First-principles data

orthorhombic TaHfWC3 (space group Imm2, orthorhombic) by r²SCAN (remark: doubtful: it includes the strain energy of another functional's geometry) → formation energy -0.58 eV/atom
tetragonal Li2PbGeS4 (space group P-421m, tetragonal) by PET-OMat-S (machine-learned potential) → formation energy -0.58 eV/atom
trigonal ordered Cd0.5Hg0.5S0.5Se0.5 (space group P3m1, trigonal) by PBEsol+D3 → formation energy -0.47 eV/atom
rhombohedral SrAl2PbO6 (space group R32, rhombohedral) by GGA-PBE → formation energy -2.28 eV/atom
CaBaZr2O6 (space group P4mm) by SevenNet-l3i5 (machine-learned potential) → formation energy -3.16 eV/atom
monoclinic HfGeO4 (space group P2/c, monoclinic) by MACE-MPA-0 (machine-learned potential) → formation energy -2.72 eV/atom
CaHCl (space group P63/mmc) by SCAN → formation energy -1.68 eV/atom [measured: CaHCl (P4/nmm): formation enthalpy = -504.2 kJ/mol (at 298 K)]
tetragonal HgGeF6 (space group P4/mmm, tetragonal) by SevenNet-l3i5 (machine-learned potential) (remark: doubtful: it includes the strain energy of another functional's geometry) → formation energy -1.84 eV/atom
ecandrewsite (ZnTiO3) by LAK (remark: doubtful: it includes the strain energy of another functional's geometry) → formation energy -2.76 eV/atom [measured: formation enthalpy = -309.1 kcal/mol (298 K)]
NbSi3C2Ge2 (space group Cmm2) by r²SCAN → formation energy 0.27 eV/atom
orthorhombic Sr2BiTaO6 (space group Pmm2, orthorhombic) by SevenNet-0 (machine-learned potential) → formation energy -2.48 eV/atom
TaWMo2S8 (space group P-6m2) by LDA (remark: doubtful: it includes the strain energy of another functional's geometry) → formation energy -1.09 eV/atom
orthorhombic W2In2GaC (space group Amm2, orthorhombic) by MACE-MPA-0 (machine-learned potential) → formation energy 0.39 eV/atom
CdZn3O4 (space group Cm) by GGA-PBEsol → formation energy -1.35 eV/atom
trigonal TaNbC (space group P-3m1, trigonal) by LDA → formation energy -0.60 eV/atom
monoclinic ordered In0.25Ga0.5Al0.25As (space group Cm, monoclinic) by PET-MAD-S 1.6 (machine-learned potential) → formation energy -0.44 eV/atom
ZrTiWSi6 (space group P2) by LAK (remark: doubtful: it includes the strain energy of another functional's geometry) → formation energy -0.31 eV/atom
tetragonal LiBSiO4 (space group I-4, tetragonal) by GGA-PBEsol → formation energy -2.68 eV/atom
BiP (space group R3m) by GGA-PBE → formation energy 0.05 eV/atom
Li8TiGeO8 (space group Amm2) by r²SCAN (remark: doubtful: it includes the strain energy of another functional's geometry) → formation energy -2.33 eV/atom
cubic TiSiO4 (space group F-43m, cubic) by LDA → formation energy -3.10 eV/atom
hexagonal AuInO2 (space group P63/mmc, hexagonal) by GGA-PBE → formation energy -0.94 eV/atom
orthorhombic KScZr2O6 (space group Amm2, orthorhombic) by GGA-PBE → formation energy -3.06 eV/atom
orthorhombic TaIrTe4 (space group Pmn21, orthorhombic) by MACE-MPA-0+D3(BJ) (machine-learned potential) → formation energy -0.35 eV/atom